Calculated properties

ZnHgCd$_{4}$S$_{6}$ (space group No. 8), external pressure of 2 GPa
functional: GGA-PBE
computed smallest direct gap: 0.859 eV

ScTlSe2 (space group R-3m), -2.4% uniaxial strain along [0001]
functional: r²SCAN
lowest optical phonon at the zone centre (negative if imaginary): 49.87 cm⁻¹

InH2F (space group P4/mmm), -0.5% biaxial strain in the (001) plane
functional: GGA-PBEsol
strain normal to the (001) plane: 0.039 %

Sr$_{2}$Ag$_{2}$AsBi (space group No. 187)
functional: PET-MAD-S 1.6 (machine-learned potential)
shear modulus (Hill average): 27.12 GPa
Young's modulus (Hill average): 67.77 GPa
elastic constant C11: 104.4 GPa
elastic constant C12: 43.22 GPa
elastic constant C13: 20.59 GPa
elastic constant C33: 56.16 GPa

RbNa3O2 (space group P6/mmm)
functional: r²SCAN+D3(BJ)
remark: doubtful: the gap is so narrow that the bands may be inverted
mean electron mass: 0.19 m_e

InSc$_{4}$Y$_{2}$N$_{7}$ (space group No. 107)
functional: PET-OMAD-S+D3(BJ) (machine-learned potential)
volume: 12 Å³/atom

rock-salt CsCl, external pressure of 6 GPa
functional: GGA-PBEsol
mean electronic relative permittivity: 2.872
long-wavelength refractive index (mean over directions): 1.695
birefringence (extraordinary less ordinary index): 0.000
measured: CsCl (Pm-3m) at ambient pressure: electronic permittivity = 2.67 (low temperature); CsCl (rock-salt, Fm-3m) at ambient pressure: refractive index = 1.531 (at 656 nm, high-temperature phase)

shandite-type Ni3Sn2S2 (space group R-3m), at 10 GPa
functional: DFT-LDA
volume: 14 Å³/atom
measured: Ni3Sn2S2 (R-3m) at ambient pressure: volume = 16.25 Å³/atom (diffraction)